Calculated properties

| Formula | Space group | Case | Method | Cell volume per atom [Å³ per atom] | experiment |
|---|---|---|---|---|---|
| Al3Sb2As | P3m1 | - | PET-MAD-S 1.6 (machine-learned potential) | 27.3 | - |
| Sn₂Cu₃Ni₃ | R3m | - | DFT (PBEsol) | 13.1 | - |
| titanium dioxide (TiO₂) | P3₂21 | - | MACE-MPA-0 (machine-learned potential) | 19.7 | TiO2 (P42/mnm): volume 10.39 Å³/atom (diffraction) |
| orthorhombic cesium lead bromide | - | under uniaxial strain of +2% in the [100] direction | DFT (PBEsol) | 37.0 | unstrained CsPbBr3 (Pnma): volume 39.83 Å³/atom (diffraction) |
| SbNbO4 | P4/mmm | - | DFT (PBEsol) | 11.0 | SbNbO4 (Pna21): volume 13.47 Å³/atom (diffraction) |
| Al₂Ti₅C₃ | R3̄m | under uniaxial strain of +1% in the [11̄00] direction | CHGNet 0.3.0 (machine-learned potential) | 13.2 | - |
| V2O5 | R-3m | - | PBE+U | 17.7 | V2O5 (Pmmn): volume 12.65 Å³/atom (diffraction) |
| MnLi₆Cl₈ | Fm3̄m | - | r2SCAN meta-GGA | 18.2 | - |